Simulation summary

Within DFT-LDA, neutral V_Se in rhombohedral Pb2 S1 Se1 (space group R3̄m) (28-atom cell, from the pure elements) is found to have a formation energy of 2.24 eV.
Within MACE-MPA-0 (machine-learned potential), rhombohedral In1 O3 Sc1 (space group R3c) is found to have an E_form of -2.68 eV atom⁻¹.
Within GGA-PBE, the (1 0 0) surface of orthorhombic C1 N1 Nb2 (space group Imm2) (4.5 Å film) is found to have a mean nearest-neighbour distance of 2.102 Å, a slab thickness between the outermost nuclei of 2.789 Å and a separation of the closest pair of atoms of 2.034 Å.
Within MACE-MPA-0 (machine-learned potential), LiBiO3 (space group R-3c) is found to have a volume per atom of 12.5 Å³/atom.
Neutral V_Ge (site 2 of 2) in monoclinic Ge2 O8 Si1 Sn1 (space group P2) (24-atom cell) was studied in mBJ, where its net μ_spin per cell equals 4 μB and its maximum spin magnetic moment on a single atom equals 0.786 μB.
N_O (site 6 of 6) in orthorhombic O8 Sn7 Zn1 (space group Pmm2) (6.25% N) was studied in r²SCAN+D3(BJ), where its calculated largest energy gap near the Fermi level equals 0.512 eV and its calculated energy gap between occupied and unoccupied states equals 0.000 eV.
Within HSE, Ag_Ba in rhombohedral double perovskite Ba₂BiTaO₆ (1 in 6) is found to have a calculated largest energy gap near the Fermi level of 3.000 eV, a calculated energy gap between occupied and unoccupied states of 0.000 eV, a net μ_spin per cell of 0.998 μB and a maximum spin magnetic moment on a single atom of 0.082 μB. Measurements on Ba2BiTaO6 (R-3) find a band gap of 3.2 eV (film, 40 nm, optical absorption).
Within PBE+D3(BJ), a neutral Si vacancy in GeSiO4 (space group Cmmm) (24-atom cell, from the pure elements) (remark: doubtful: it includes the strain energy of another functional's geometry) is found to have a formation energy of 14.22 eV.
Within r²SCAN+D3(BJ)-ATM, neutral Nᵢ in monoclinic Ge3 N8 Si2 Sn1 (space group Pm) (28-atom cell, from the pure elements) is found to have a formation energy of 4.37 eV.
Within r²SCAN0, monoclinic Al3 In5 P3 Sb5 (space group Pm) is found to have a calculated electronic band gap of 1.31 eV.
Within GGA-PBEsol, 2H-BaCoO3 (space group P63/mmc) is found to have an E_form of -1.93 eV atom⁻¹.
Within SevenNet-0 (machine-learned potential), orthorhombic Ge1 Ni1 Pd1 Si1 (space group Pmn2₁) (remark: doubtful: it relaxed to a cell whose proportions differ from the given one's by over 8%) is found to have a Voigt–Reuss–Hill shear modulus of 29.43 GPa and a Young's modulus E in the Hill approximation of 82.50 GPa.